Compound & Space group & measured & Theory & Volume [Å³/atom] \\
\hline
orthorhombic Cs2Ba3(P2O7)2 & P2_12_12_1, no. 19 & volume = 17.60 Å³/atom (296 K, diffraction) & PBE+D3 & 17.8 \\
orthorhombic CsSCN & Pnma, no. 62 & volume = 26.31 Å³/atom (diffraction) & BEEF-vdW & 29.4 \\
triclinic Rb2In2(Te4O10)(TeO3)2 & P-1, no. 2 & volume = 17.27 Å³/atom (298 K, diffraction) & r²SCAN+D3 & 17.3 \\
β-PbO2 & P42/mnm & volume = 13.87 Å³/atom (diffraction) & optB86b-vdW & 14.5 \\
Laves phase CsBi2 & Fd-3m & - & r²SCAN+D4 & 38.5 \\
γ-CuTi-type ZrAg & - & volume = 19.85 Å³/atom (diffraction) & rVV10 & 20.6 \\
cubic Ce3Pd3Bi4 & I-43d, no. 220 & - & rVV10 & 26.2 \\
PrNi5 & P6/mmm & volume = 14.17 Å³/atom (diffraction) & RPBE & 14.7 \\
full-Heusler Pd2HfIn & - & - & rev-vdW-DF2 & 17.5 \\
orthorhombic Cs4Ge(P2Se6)2 & Pca2_1, no. 29 & volume = 32.01 Å³/atom (293 K, diffraction) & r2SCAN & 34.0 \\
zircon-type ErPO4 & - & volume = 11.73 Å³/atom (diffraction) & vdW-DF2 & 12.4 \\
RbBO2 & R-3c & volume = 16.12 Å³/atom (293 K, diffraction) & AM05 & 16.8 \\